First-principles data

RuRh3 (I4/mmm) by optPBE-vdW => volume 14.1 Å³ per atom
N2S3O (Cc) by r2SCAN+D3(BJ) => shortest distance from N to its first shell of neighbours 1.563 Å, longest distance from N to its first shell of neighbours 1.636 Å
Ca2NiPd (Immm) by r²SCAN (remark: doubtful: the k-mesh, or the interpolation on it, may be too coarse) => lattice constant a 4.879 Å, lattice constant b 4.883 Å, lattice constant c 6.924 Å
ZrSn2S5Se (P3m1) by vdW-DF3-opt2 => calculated smallest direct gap 1.054 eV
AgMnInTe3 (P1), +3% biaxial strain in (100), no Poisson relaxation by r2SCAN+rVV10 => magnetic moment 0.00 μB per atom
CdY3N (Pm-3m) by LDA => density of states within about 0.2 eV of the Fermi level 0.785 states/eV per atom
Sn5Ge4Pb3 (Cm) by PBEsol => elastic Debye temperature 179.5 K
2H-SiC, +1.5% biaxial strain in (11-20), no Poisson relaxation by Tersoff (force field) => energy relative to the unstrained cell 8.176 meV/atom, mean in-plane stress, positive in tension 8.386 GPa
Zr6Ti4AgAu (I4/mmm) by EAM (force field) => lowest optical phonon at the zone centre (negative if imaginary) 62.45 cm⁻¹
wurtzite BeS (P63mc) by rVV10 => volume 14.6 Å³ per atom
La3Sn (I4/mmm) by PET-OMAD-S (machine-learned potential) => volume 30.1 Å³ per atom; vs experimental value: La3Sn (Pm-3m): volume 33.65 Å³/atom (diffraction)
RaCd2Sb2 (P-3m1), under an applied pressure of 2 GPa by HISS+SOC => calculated band gap 0.61 eV